First-principles data

[vdW-DF-cx] InGa3N4 (P3m1), Si substituting for Ga (site 1 of 3), 1 in 12 (remark: doubtful: it includes the strain energy of another functional's geometry): substitution energy = -0.36 eV
[WC] Sn3Si8Ge (P31m): calculated E_LUMO − E_HOMO = 0.000 eV
[PBE] cubic antiperovskite SnSr3O: bulk modulus K = 44 GPa
[LDA] PbSbAsO6 (P312) (remark: doubtful: it includes the strain energy of another functional's geometry): enthalpy of formation = -1.57 eV/atom
[PBEsol] WMoC (Pnc2): N(E) within ~0.4 eV of EF = 0.521 states/eV per atom
[PBEsol] Cu3Co3Fe2 (P4mm, No. 99), neutral Fe-on-Cu antisite defect (FeCu) (next to 2 Co, 6 Cu and 4 Fe), 32-atom cell, chemical potentials of the pure elements: ΔEf = -0.10 eV
[EAM (force field)] Ni2Pt2Co3 (I4/mmm, No. 139): Hill shear modulus = 56.06 GPa, Hill-averaged Young's modulus = 153.0 GPa, elastic stiffness c11 = 284.8 GPa, elastic stiffness c12 = 131.7 GPa, elastic stiffness c13 = 171.9 GPa, elastic stiffness c33 = 193.6 GPa
[PBE] PdRuSi4 (R-3m, No. 166), Ge at the Si position (GeSi) (10-fold site), 1-in-16 replacement: unit-cell parameter a = 4.062 Å, unit-cell parameter c = 19.96 Å, average of the 10 shortest interatomic distances from the doping site = 2.732 Å, per-atom volume change ΔV/V0 = 0.983 %
[r²SCAN] In3PAsSb (Imm2, No. 44), (100)-oriented surface, 6.5 Å thin film: average nearest-neighbor distance ⟨dNN⟩ = 2.635 Å, slab thickness d between the centres of the outermost atoms = 5.187 Å, min. internuclear distance = 2.562 Å
[PBE] diamond-cubic Ge (Fd-3m, No. 227): average volume per atom = 24.1 A^3/atom; vs lab value: volume = 22.64 Å³/atom (298 K, diffraction)
[PBE+D3(BJ)] 3R-MoSe2 (R3m, No. 160), nanosheet, 1 monolayer: CBM depth below vacuum = 3.72 eV
[PBEsol] ordered ZnS0.5Se0.5 (P3m1, No. 156), neutral S-on-Zn antisite defect (SZn) (site 5 of 6), 36-site supercell: calculated max. energy gap near EF = 0.643 eV, calculated E_LUMO − E_HOMO = 0.643 eV
[LDA] Sc2MgO4 (Fd-3m): average volume per atom = 11.6 A^3/atom
[PBE] Al4PAs2Sb (P3m1, No. 156): elastic stiffness c13 = 30.72 GPa, elastic stiffness c33 = 136.9 GPa, elastic stiffness c44 = 29.48 GPa, VRH Poisson's ratio = 0.262, Vickers hardness (empirical model) = 5.499 GPa, speed of sound (longitudinal, polycrystalline) = 5.681 km s⁻¹
[PBE+D3(BJ)] Si3GeC2O4 (C2, No. 5): average volume per atom = 11.1 A^3/atom
[MACE-MPA-0 (machine-learned potential)] ordered ZnSe0.5Te0.5 (Pmn2_1, No. 31): bulk modulus K = 49 GPa